Computed values

## intermetallic FeCoNi (space group C2/m, No. 12)
PET-OMat-S (machine-learned potential) results
formation energy: -0.01 eV per atom

## YB4 (space group P4/mbm)
r2SCAN results
density of states within about 0.4 eV of the Fermi level: 0.106 states/eV per atom

## intermetallic AuSn, (10-10)-oriented slab, about 12 Å thick
r2SCAN+rVV10+SOC results
density of states within about 0.2 eV of the Fermi level: 0.492 states/eV per atom

## AlIn7As6Sb2 (space group Pm, No. 6), neutral In monovacancy (V_{In}) (site 1 of 7), 32-atom cell, from the pure elements
PBEsol results
formation energy: 2.92 eV

## trinickel disulphide (space group R32, No. 155)
PBEsol results
volume: 12.9 Å³ per atom
observed: volume = 13.50 Å³/atom (diffraction)

## CrNiTe2 (chromium nickel telluride) (space group Imm2, No. 44), (010) surface, 17.1 Å film
PBE results
density of states within about 0.2 eV of the Fermi level: 0.696 states/eV per atom
spin polarisation near the Fermi level: 16.86 %
largest spin moment on one atom: 3.569 μB

## rock-salt ZrN (space group Fm-3m), neutral Zr vacancy, 32-atom cell, Zr-rich
PBE results
formation energy: 3.00 eV

## Zn5CdS5O (space group P3m1, No. 156)
AM05 results
theoretical band gap: 0.74 eV

## ZrHfN2Cl2 (space group C2/m, No. 12)
PET-OMat-S+D3(BJ) (machine-learned potential) results
shear modulus (Hill average): 25.84 GPa
Young's modulus (Hill average): 67.02 GPa
Poisson's ratio (Hill average): 0.296

## intermetallic NiFe (space group C2/m, No. 12), (100) surface, 16.2 Å film
PBEsol results
mean distance to the nearest neighbour: 2.446 Å
distance between the film's outermost nuclei: 14.18 Å
shortest distance between two atoms: 2.419 Å

## AlGa3P4 (aluminum gallium phosphide) (space group P-43m, No. 215)
GFN1-xTB (tight binding) results
volume: 22.2 Å³ per atom

## PbFCl-type SrFCl, substitutional O impurity at the F site (O_{F}), 12.5% O
PBEsol results
net spin moment of the cell: 1 μB
largest spin moment on one atom: 0.428 μB

## In5N2As3 (space group R3m, No. 160)
PET-OMAD-S (machine-learned potential) results
volume: 22.7 Å³ per atom

## aurous bromide (space group Fddd, No. 70), substitutional Se impurity at the Br site (Se_{Br}), under +2% of biaxial strain in the (110) plane, 1 in 16
PBE+D3(BJ) results
theoretical widest gap near the Fermi level: 1.509 eV
theoretical gap between filled and empty levels: 0.392 eV

## TaNbAsP (space group Pc)
PET-MAD-S 1.6 (machine-learned potential) results
lowest optical phonon at the zone centre (negative if imaginary): 110.1 cm⁻¹

## rock salt muriate of potash, (001) surface, 12.5 Å film
PBE0@PBE results
ionization potential: 7.66 eV
observed: KCl (Fm-3m): ionisation energy = 8.72 eV (photoelectric threshold)

## CuPt-ordered AlGaAs2 (space group R3m, No. 160), (11-20) surface, 8.0 Å film
PBEsol results
theoretical smallest direct gap: 1.429 eV

## CrB-type nickel monoboride, (001) surface, 6.0 Å film
PBE results
work function: 5.17 eV

## intermetallic CoNiCu (space group P3m1, No. 156)
PET-OMat-S (machine-learned potential) results
volume: 11.1 Å³ per atom

## antifluorite dimagnesium germanide (space group Fm-3m, No. 225), substitutional Sn impurity at the Ge site (Sn_{Ge}), 1 in 8
r2SCAN results
lattice constant a: 6.405 Å
mean distance from the doped site to its 8 nearest neighbours: 2.836 Å
change in volume per atom: 2.471 %

## 2H-MoTe2 (space group P63/mmc), sheet, 1 layer
LDA results
cleavage energy: 0.26 J/m²

## intermetallic NaPb3 (space group Pm-3m, No. 221)
PET-OMAD-S (machine-learned potential) results
volume: 28.6 Å³ per atom
observed: volume = 28.93 Å³/atom (diffraction)

## Sc2InN3 (scandium indium nitride) (space group P-3m1, No. 164), substitutional Hf impurity at the Sc site (Hf_{Sc}) (site 1 of 2), 1 in 12
PBE results
remark: doubtful
substitution energy: -0.21 eV

## φ-In2Ag (space group I4/mcm, No. 140), (101) surface, 8.7 Å film
PBEsol results
surface energy: 0.63 J/m²